GaAlAs2 [Pmn21], (100) surface, 4.0 Å film
functional: r²SCAN
ionization energy: 5.7 eV

zinc telluride(110) slab, d_slab = 4.4 Å
functional: PBEsol
ionization energy: 5.5 eV
experiment: ionisation energy 5.76 eV ((110) face)

B1 sodium bromide(001) slab, d_slab = 6.0 Å
functional: HSE06@PBE
ionization energy: 7.4 eV

Al2SeS, 2D sheet
functional: revPBE+D3(BJ)
remark: doubtful
ionization energy: 6.0 eV

diamond cubic Si [Fd-3m], (111) surface, 12.6 Å film, hydrogen-capped
functional: PBEsol
ionization energy: 4.7 eV

CsLiBr2 [P4/nmm], (100) surface, 15.7 Å film
functional: HSE06@PBE
ionization energy: 6.8 eV

magnesium oxide(110) slab, d_slab = 13.5 Å
functional: LAK
ionization energy: 5.0 eV
experiment: MgO (Fm-3m): ionisation energy 9.1 eV (UPS)

ZnSnSSe [R3m, no. 160], 2D sheet, 1L
functional: LDA
remark: doubtful
ionization energy: 5.7 eV

Mg3SSeTe(11-20) slab [P3m1, no. 156], d_slab = 4.2 Å
functional: r²SCAN
ionization energy: 6.4 eV

tetragonal strontium carbide(110) slab, d_slab = 8.7 Å
functional: PBE
ionization energy: 4.6 eV

CuPt-ordered Ga2PAs(11-20) slab, d_slab = 4.0 Å
functional: WC
ionization energy: 5.5 eV

InGaAlAs3 [Imm2], (010) surface, 8.2 Å film
functional: HSE06@PBE
ionization energy: 5.4 eV

SnHfO4(001) slab [P2_1/m, no. 11], d_slab = 13.6 Å
functional: r²SCAN
ionization energy: 6.9 eV

Cd2Ba3As4(010) slab [C2/m, no. 12], d_slab = 9.3 Å
functional: RPBE
ionization energy: 2.6 eV

orthorhombic KCNS(010) slab, d_slab = 13.1 Å
functional: PBE
ionization energy: 5.9 eV

Zn3Cd2S5(11-20) slab [R3m, no. 160], d_slab = 3.9 Å
functional: PBEsol
ionization energy: 6.1 eV

WSSe [R3m, no. 160], 2D sheet, 2L
functional: LDA
remark: doubtful
ionization energy: 5.9 eV

indium monotelluride(110) slab [C2/m, no. 12], d_slab = 8.3 Å
functional: PBE
ionization energy: 5.2 eV

CdCl2 [R-3m], sheet, 2 layers
functional: r²SCAN+D3(BJ)
ionization energy: 8.4 eV

CdI2-type nickel dioxide, 2D sheet, 4L
functional: LDA+U
ionization energy: 8.7 eV

B1 yttrium nitride(001) slab, d_slab = 12.3 Å
functional: HSE06@PBE
ionization energy: 3.9 eV

PdSeS(010) slab [P2_1/c, no. 14], d_slab = 5.7 Å
functional: vdW-DF2
ionization energy: 5.5 eV

LiAgCl2(10-10) slab [R-3m, no. 166], d_slab = 7.5 Å
functional: PBEsol
ionization energy: 6.4 eV

thortveitite-type In2Ge2O7 [C2/m], (110) surface, 5.2 Å film
functional: HSE06@PBE
ionization energy: 8.8 eV

Bi3SbSeTe5(010) slab [Cm, no. 8], d_slab = 8.6 Å
functional: LAK
ionization energy: 4.6 eV

CaH2O2 [P-3m1, no. 164], 2D sheet, 2L
functional: r²SCAN+D3(BJ)
ionization energy: 5.1 eV

SnGeSb4Te2Se6, 2D sheet
functional: PBEsol
ionization energy: 5.2 eV

aluminum niobate(100) slab [P2_1, no. 4], d_slab = 14.6 Å
functional: r²SCAN
ionization energy: 7.8 eV

rock-salt strontium selenide(110) slab [Fm-3m, no. 225], d_slab = 8.8 Å
functional: LAK
ionization energy: 4.5 eV

LuScO3(001) slab [C2/m, no. 12], d_slab = 11.7 Å
functional: PW91
ionization energy: 6.1 eV

MgZnO2 [P3m1], (11-20) surface, 6.6 Å film
functional: HSE06@PBE
ionization energy: 7.3 eV

MnSb2F12, Sn substituting for Sb in a sheet, 16.7% Sn
functional: PBEsol+U
remark: doubtful
ionization energy: 9.2 eV